Computed values

Compound, Symmetry, System, Functional, Calculated electronic band gap [eV], measured
CaGaSiH, "P3m1, #156", -, PBE+D3, 0.2, -
mercury monobromide, "I4/mmm, #139", under uniaxial strain of +0.8% in the [100] direction, DFT (LDA), 1.7, -
MnPdPt2, "P4mm, #99", -, DFT (r2SCAN), 0.0, -
NiAs-type MoN, P63/mmc, +4.5% uniaxial strain along [11-20], DFT (PBEsol), 0.0, "unstrained MoN (P63mc): band gap = 0 eV (a metal, no gap)"
ordered Hf0.5Zr0.5O2, "Pc, #7", under biaxial strain of -2.4% in the (001) plane, GW (G0W0 from PBEsol), 5.7, -
bismuth tellurium chloride, "P6_3mc, #186", -, DFT (r2SCAN), 1.5, "band gap = 0.77 eV (an absorption edge that doping may raise slightly, at 5 K, by infrared transmission, on thin flakes)"
MgZn2O3, "Imm2, #44", -, HSE06@PBE, 3.4, "MgZn2O3 (alloy, P63mc): band gap = 3.99 eV (film, optical transmission)"
LuYAl2O6, "P4/mmm, #123", under 16 GPa pressure, DFT (PBE), 3.0, -
FeGa3, P42/mnm, -1% biaxial strain in the (001) plane, RPBE, 0.5, -
ordered Hf0.5Zr0.5N, "P3m1, #156", -, WC, 0.0, -
YZnIn, "Imma, #74", "+3% strain along [010], no Poisson relaxation", revPBE, 0.0, -
yttrium sesquioxide, "P2_1/m, #11", "ε_biax = +1.5% in the (010) plane, all other strains zero", DFT (r2SCAN), 3.4, unstrained Y2O3 (Ia-3): band gap = 5.6 eV (approximate value)
ordered TlSn0.5Ge0.5Cl3, "Pm, #6", -, DFT (r2SCAN), 3.4, -
barium yttrium niobate, "Fm-3m, #225", -, r2SCAN0, 5.6, "band gap = 3.8 eV (powder, diffuse reflectance)"
PbGeNAs, "P3m1, #156", -, DFT (LDA), 0.0, -
GeSi5, "P2/m, #10", under 2 GPa pressure, HSE06@PBE, 1.1, -
ZrTaNb2N4, P-6m2, "+3% uniaxial strain along [0001], other dimensions held", DFT (r2SCAN), 0.0, -
ordered Ge1.5Si1.5N4, "P-6, #174", under biaxial strain of -3% in the (0001) plane, HSE06@PBE, 4.9, -
ordered In0.5Al0.5N, "R-3m, #166", in the ScAlN2 lattice, DFT (r2SCAN), 3.0, "In0.5Al0.5N (alloy, wurtzite, P63mc): optical gap = 2.56 eV (film, sputtered on sapphire, degenerate n-type 10^20-10^21 cm-3, Burstein-Moss shifted)"
Zr2Ti2CN3, "R-3m, #166", under biaxial strain of -0.75% in the (0001) plane, DFT (PBEsol), 0.0, -
ditantalum pentoxide, "Pmmn, #59", under biaxial strain of -2.25% in the (100) plane, HSE06@PBE, 3.9, unstrained Ta2O5 (phase not stated): band gap = 4.2 eV (300 K)
MnCoPt3Pd3, "P-4m2, #115", under uniaxial strain of -3.6% in the [001] direction, WC, 0.0, -
ordered Ga0.5Al0.5P0.5As0.5, "Pmm2, #25", "-2.4% strain along [010], no Poisson relaxation", GW (G0W0 from PBE), 1.6, -
HfTi2TaSi8, "Pm, #6", -, rVV10, 0.0, -